Computed values

We ran r2SCAN+rVV10 on WPtO4 [Cmmm] and found that its volume is 13.7 A^3/atom.
We ran r2SCAN+rVV10 on PbBaS2 [P4/mmm] and found that its volume is 29.4 A^3/atom.
We ran r²SCAN on ThBiN [P4/nmm] and found that its volume is 24.8 A^3/atom.
When CdNaSb [F-43m] is calculated with r²SCAN, the volume is 27.9 A^3/atom.
We ran r²SCAN on PtLi2H3 [Immm] and found that its volume is 9.2 A^3/atom.
We ran r²SCAN on Zn5Lu2K3Ge5 [P-6m2] and found that its volume is 24.0 A^3/atom.
When CsI2F3 [I4/mmm] is calculated with r2SCAN+rVV10, the volume is 28.5 A^3/atom.
When Au3Rb3Sb2 [R-3m] is calculated with r²SCAN, the volume is 33.6 A^3/atom. Measurements on it find a volume of 32.49 Å³/atom (diffraction).
We ran r²SCAN on RbNaSiO3 [Cmce] and found that its volume is 16.9 A^3/atom.
When K5BiMoO4 [P-1] is calculated with r²SCAN, the volume is 26.4 A^3/atom.
When Rb2BiH [Pnma] is calculated with r²SCAN, the volume is 38.5 A^3/atom.
When Be5Li3K3F16 [P-1] is calculated with r2SCAN+rVV10, the volume is 13.6 A^3/atom.
When layered hexagonal MoMgN2 is calculated with r²SCAN, the volume is 9.6 A^3/atom. In experiments on it, the volume is 9.68 Å³/atom (298 K, diffraction).
When Li3NbS4 [P-43m] is calculated with r²SCAN, the volume is 27.9 A^3/atom.
When PbBi2O6Te [Cmc21] is calculated with r²SCAN, the volume is 16.1 A^3/atom.
When ReBi2LuO8 [P1] is calculated with r²SCAN, the volume is 17.1 A^3/atom.